Computed values

[HSE06, on the structure from r2SCAN, of the electrons alone, at long wavelengths] monoclinic Gd2W4O15 [#14]: birefringence magnitude = 0.049, index of refraction (n) = 1.780
[HSE06] tetragonal AlTaO4 [#109], temperature: 300: HSE06 BTE lattice thermal conductivity κ_L in the best-conducting direction at 300 K = 10.64 W/(m·K), directionally averaged lattice thermal conductivity κ_L of the isotopically pure crystal at 300 K from the HSE06 phonon BTE = 10.54 W/(m·K), 4-phonon scattering normalised by total scattering for heat-transporting modes at 300 K (phonon Boltzmann equation, HSE06 hybrid DFT) = 6.8 %, κ-weighted median phonon MFP (HSE06, BTE, 300 K) = 37.9 nm, HSE06 lattice thermal conductivity in the a direction at 300 K from the phonon BTE = 10.64 W/(m·K), lattice thermal conductivity along the b axis at 300 K from the Boltzmann transport equation with HSE06 = 10.64 W/(m·K) [expt.: AlTaO4 (C2/m): thermal conductivity 3.9 W/(m K) (polycrystal, 94.5% dense, 298 K, laser flash with DSC heat capacity)]
[r²SCAN] Heusler ScCo2Sn: formation energy from the elements = -0.36 eV/atom
[HSE06] orthorhombic SnTa2O6 [#62]: calculated energy band gap = 2.91 eV
[r²SCAN] (11-20)-oriented rhombohedral ordered Ge0.5Si0.5Te surface [#160]: γ_surf = 0.34 J m-2
[Boltzmann equation in r2SCAN] Zn2SiO4 [I-42d], temperature: 300: orientation-averaged phonon thermal conductivity at 300 K from r²SCAN Boltzmann transport calculations = 10.48 W/(m·K), minimum over directions of the lattice thermal conductivity κ_l at 300 K from r2SCAN Boltzmann transport = 10.21 W/(m·K), lattice thermal conductivity anisotropy ratio κ_max/κ_min at 300 K (BTE, r2SCAN) = 1.08, r2SCAN Boltzmann-equation mean phonon linewidth relative to frequency at 300 K = 1.31 %, off-diagonal share of the lattice thermal conductivity at 300 K from r2SCAN Boltzmann transport = 2.50 %
[r²SCAN] rhombohedral BeGaNS [#160]: crystal density = 4.09 g/cm^3, signed distance to the hull of all other phases (positive above) = 75 meV/atom, E_coh = 4.48 eV/atom
[r²SCAN] (10-11)-oriented WC-type HfS surface [#187]: γ_surf = 1.76 J m-2
[G₀W₀@r2SCAN] rhombohedral KLaTe2 [#166], start: r²SCAN: minimum direct G0W0 band gap (r2SCAN starting point) = 3.41 eV, difference between the direct and fundamental band gaps (G0W0 from r2SCAN) = 0.66 eV
[r²SCAN] LaMg5Sb9Se9S11 [Cm], (10-1) surface: γ_surf = 0.14 J m-2
[r²SCAN] LiYAlB6 [Pmma], (211) surface: E_vac − E_F = 3.83 eV
[r²SCAN] SrCa3Cl8 [Pm-3m], (221) surface: γ_surf = 0.26 J m-2
[r2SCAN+rVV10] tetragonal SnSbTe [#129]: formation energy from the elements = -0.11 eV/atom
[r²SCAN] tetragonal Cu3BSe4 [#121]: crystal density = 5.79 g/cm^3, signed distance to the hull of all other phases (positive above) = -12 meV/atom, E_coh = 3.72 eV/atom, total DOS at the Fermi energy = 0.58 per eV per atom
[r²SCAN] (10-11)-oriented hexagonal PdCuGe surface [#189]: γ_surf = 0.88 J m-2
[r2SCAN+U] AlTiBO5 [P21/c]: fully quasiharmonic direction-averaged coefficient of linear thermal expansion at 300 K (r²SCAN+U) = 4.9 ×10⁻⁶ K⁻¹, proportion of the positive part of the thermal expansion coefficient α at 300 K cancelled by phonons with Grüneisen parameter γ < 0, from r2SCAN with a Hubbard U correction = 0.00 %
[Boltzmann equation in r2SCAN] monoclinic KMgAlAs2 [#14]: off-diagonal share of the lattice thermal conductivity at 300 K from r2SCAN Boltzmann transport = 4.91 %, lattice thermal conductivity anisotropy κ_max/κ_min at 300 K (r2SCAN) = 2.9, κ_lat along the lowest-conductivity axis (T = 300 K, r²SCAN) = 1.90 W/(m·K), mode-averaged phonon linewidth normalized by frequency at 300 K with the r2SCAN meta-GGA = 1.1 %, orientation-averaged phonon thermal conductivity at 300 K from r²SCAN Boltzmann transport calculations = 4.16 W/(m·K)
[r2SCAN+rVV10] (20-21)-oriented hexagonal KAcS2 surface [#194]: γ_surf = 0.66 J m-2
[r2SCAN with the gap of HSE06, with independent particles] triclinic Ga2Al3SeI8Br [#1]: extinction coefficient k of the film at 193 nm = 1.15, film n at 193 nm = 2.15
[r²SCAN] rhombohedral Lu2O3 [#167]: crystal density = 9.63 g/cm^3, signed distance to the hull of all other phases (positive above) = 44 meV/atom, E_coh = 7.20 eV/atom [expt.: Lu2O3 (Ia-3): density 9.42 g/cm³ (theoretical density)]
[HSE06] MgZn5N4 [C2]: V/N = 11.4 Å³ per atom
[r²SCAN] orthorhombic AlBO3 [#61], NM calculation: V/N = 7.7 Å³ per atom [expt.: AlBO3 (R-3c): volume 7.91 Å³/atom (diffraction)]
[HSE06 with independent particles, at long wavelengths] 2H-LiNbS2, wavelength: 248: long-wavelength refractive index (HSE06-IPA) = 3.25, static-limit birefringence Δn(0) at the HSE06 independent-particle level = 0.757
[r2SCAN+rVV10] cubic La3AlO [#221]: formation energy from the elements = -1.49 eV/atom